We ran MACE-MPA-0 (machine-learned potential) on CaLaAgS$_2$Se [Cmcm] and found that its volume per atom is 25.5 Å³ per atom.
When LaScAl$_2$O$_6$ [P4/mmm] (at 6 GPa) is calculated with CHGNet 0.3.0 (machine-learned potential), the volume per atom is 10.1 Å³ per atom.
We ran PBEsol on RbKMg$_2$BiSb [Aem2] and found that its volume per atom is 33.3 Å³ per atom.
We ran MACE-MPA-0 (machine-learned potential) on Ti$_7$Mo$_6$ [R$\bar{3}$m] (+0.75% biaxial strain in the (0001) plane) and found that its volume per atom is 17.0 Å³ per atom.
We ran BLYP+U on KUF$_6$ [R$\bar{3}$] and found that its volume per atom is 19.3 Å³ per atom.
We ran r2SCAN+D3(BJ) on C$_5$H$_{14}$ClN$_3$ [P2$_1$/c] (at 2 GPa) and found that its volume per atom is 7.6 Å³ per atom. Measurements on C5H14ClN3 (P21/c) at ambient pressure find a volume of 8.96 Å³/atom (143 K, diffraction).
We ran HSE06 on Co2WGe2 [I4/mmm] and found that its volume per atom is 13.1 Å³ per atom.
When scheelite-type ScVO$_4$ (+0.5% biaxial strain in the (001) plane) is calculated with SevenNet-l3i5 (machine-learned potential), the volume per atom is 10.9 Å³ per atom. As measured, unstrained ScVO4 (I41/amd) has a volume of 11.72 Å³/atom (diffraction).
When B2 CoGa [Pm-3m] (-1.5% biaxial strain in the (111) plane) is calculated with HSE06, the volume per atom is 11.2 Å³ per atom. Measurements on unstrained CoGa (Pm-3m) find a volume of 11.92 Å³/atom (diffraction).
When Sr$_4$In$_2$Ag$_6$Sn$_3$Ge$_5$ [Fmm2] is calculated with r2SCAN, the volume per atom is 23.7 Å³ per atom.
We ran PBEsol on V$_7$Co [I4/mmm] and found that its volume per atom is 12.4 Å³ per atom.
We ran PBEsol on Pb7Se3Te4 [R-3m] (R-3m order with 43% unlike pairs) and found that its volume per atom is 31.2 Å³ per atom.
When Co$_3$AgCu$_2$Au$_2$ [R3m] is calculated with PBEsol, the volume per atom is 13.3 Å³ per atom.
When SnC [P6$_3$mc] (-0.8% uniaxial strain along [11-20]) is calculated with r2SCAN, the volume per atom is 16.0 Å³ per atom.
We ran HSE06 on BaSrTiRuO$_6$ [F$\bar{4}$3m] and found that its volume per atom is 12.2 Å³ per atom.
We ran r2SCAN+D3(BJ) on CTe$_2$ [Cmce] (at 3 GPa) and found that its volume per atom is 26.7 Å³ per atom.
When FeSnAl [I4mm] is calculated with PET-OMat-S (machine-learned potential), the volume per atom is 16.0 Å³ per atom.
We ran r2SCAN+D3(BJ) on C2N2S [Cmce] and found that its volume per atom is 19.4 Å³ per atom. In the lab, C2N2S (Pbca) shows a volume of 18.88 Å³/atom (diffraction).
We ran r2SCAN on Ta$_3$NbO$_6$ [P$\bar{1}$] (-1.2% uniaxial strain along [100]) and found that its volume per atom is 13.6 Å³ per atom.
When AuCu3-type PuAl$_3$ (+4.5% biaxial strain in the (001) plane) is calculated with LDA, the volume per atom is 19.2 Å³ per atom.
We ran MACE-MPA-0 (machine-learned potential) on ScCo [Cmcm] and found that its volume per atom is 16.8 Å³ per atom. As measured, ScCo (Pm-3m) has a volume of 15.55 Å³/atom (diffraction).
We ran PET-MAD-S 1.6 (machine-learned potential) on Cs$_4$TlBi$_3$ [Pmm2] and found that its volume per atom is 51.6 Å³ per atom.
We ran PET-OMat-S (machine-learned potential) on SrCaNb2O6 [Pmn21] (+2.25% uniaxial strain along [010]) and found that its volume per atom is 13.2 Å³ per atom.
When RuGe$_2$ [Cmce] is calculated with HSE06, the volume per atom is 15.9 Å³ per atom.